DFT results

| crystal | space group | system | method | remark | result | measured |
|---|---|---|---|---|---|---|
| aluminum nitride | F-43m | - | r²SCAN | - | cell volume per atom 10.4 Å³/atom | AlN (P63mc): volume = 10.43 Å³/atom (diffraction) |
| Ca2LaTaO6 | R-3 | at 5 GPa | WC | - | cell volume per atom 13.8 Å³/atom | - |
| Ta3Au | P4/mmm | - | r²SCAN | - | density 17.31 g/cm^3; nearest-neighbor distance averaged over all atoms 2.836 angstrom; lattice constant a 3.374 angstrom; lattice parameter c 6.236 angstrom; mean distance between the tantalum site and the 14 closest atoms 3.033 angstrom | - |
| LaNiO2 | P4/mmm | biaxially strained by -2.4% in the (001) plane | PBEsol | - | density of electronic states g(E) within roughly 0.2 eV on either side of the Fermi level 0.317 states/eV per atom; average v_F 5.080 10⁵ m/s; highest spin moment of any atom 0.083 μB; strain energy 20.50 meV per atom; avg. in-plane stress (+ = tension) -10.97 GPa; spin polarization near E_F -5.02 % | - |
| AsSe2 | C2/m | - | LDA | - | cell volume per atom 24.0 Å³/atom | - |
| CuAu4Sn | C2/m | - | PBEsol | - | Debye temperature (elastic) 150.7 K | - |
| B2NP | Pmn21 | at 3 GPa | PBEsol+D3(BJ) | doubtful: the gap is so narrow that the bands may be crossed or inverted | computed min. direct gap 0.593 eV | - |
| Y2CuPd | Fm-3m | - | vdW-DF3-opt2 | without LO-TO splitting | top zone-centre optical mode 168 cm^-1 | - |
| CdI2-type silicon disulfide | - | uniaxial [11-20] strain of +2.25%, laterally clamped | LDA | - | computed electronic band gap 0.99 eV | - |
| tetragonal zircon bismuth vanadate | - | biaxially strained by +0.75% in the (001) plane | vdW-DF-cx | - | strain energy 0.913 meV per atom; avg. in-plane stress (+ = tension) 1.300 GPa | - |
| Ti3Rh2Pt | P4/mmm | keeping the Sc3Rh2Pt lattice | PBEsol | - | ρλ product along [001] 7.652 10⁻¹⁶ Ω m² | - |
| Mg2GeSiP4 | I-4 | keeping the Mg2SnSiP4 lattice | HSE06 | - | computed electronic band gap 2.30 eV | - |
| Ti4MoWAl6 | C2/m | uniaxial strain ε = +1.6% along [010] | HSE06 | without LO-TO splitting | top zone-centre optical mode 359 cm^-1 | - |
| Nb2Cr | I4/mcm | - | r²SCAN | - | cell volume per atom 16.4 Å³/atom | - |
| Nb2Si | P-62m | - | PBEsol | - | ΔE_f -0.55 eV/atom | - |
| Al2TeSe4 | I4/m | external pressure of 1 GPa | PET-OMat-S (machine-learned potential) | - | cell volume per atom 26.8 Å³/atom | - |
| Mn2YBiO6 | R3 | - | PBEsol | - | total magnetic moment per atom 0.80 μ_B/atom | - |
| LiIrS2 | R-3m | - | mTASK | - | computed electronic band gap 1.90 eV | - |
| AuCd2Ga | R3m | keeping the AuIn2Ga lattice | r²SCAN | - | nearest-neighbor distance averaged over all atoms 2.772 angstrom; average distance from the Cd site to the atoms in its nearest-neighbour shell 3.133 angstrom | - |
| Cs2Al2As2S | C2/m | external pressure of 6 GPa | B3LYP | - | frequency of the lowest Γ-point optical mode (negative values denote imaginary frequencies) 60.02 cm^-1 | - |
| HfAgSn2 | P4/mmm | - | rMS-RPBEl | - | ΔE_f -0.17 eV/atom | - |
| Bi4Al3N7 | R3m | - | PBEsol | doubtful | ΔE_f 0.12 eV/atom | - |
| MgAl2Se2S2 | P2 | - | HSE06 | - | computed electronic band gap 3.50 eV | - |
| YSc2Cu3O6 | C2/m | - | PBEsol | doubtful: it relaxed to a cell whose proportions differ from the given one's by over 8% | ΔE_f -2.40 eV/atom | - |